Calculated properties

Q: What does r2SCANh give for SrCu2O2 in I4_1/amd?
A: The volume is 14.6 Å³/atom.

Task: estimate the r2SCAN result for UHf4C5 in R-3m.
Answer: volume 13.1 Å³/atom

Task: estimate the HSEsol result for LuAg16Ga7Al8Se32 in I-4.
Answer: volume 24.4 Å³/atom

Task: estimate the r2SCAN+rVV10 result for RbSbSe2 in P-1.
Answer: volume 32.5 Å³/atom

In experiments on Nd2W3O12 (C2/c), the volume is 14.36 Å³/atom (293 K, diffraction).
Q: What does r2SCAN give for neodymium(III) tungstate in C2/c?
A: The volume is 14.6 Å³/atom.

Task: estimate the r2SCAN result for Bi3Ge6WO18 in P1.
Answer: volume 15.6 Å³/atom

Q: What does r2SCAN give for Pd4PbAs3 in Imm2?
A: The volume is 18.4 Å³/atom.

Q: What does r2SCAN+rVV10 give for Y3Te4 in C2/m?
A: The volume is 32.4 Å³/atom.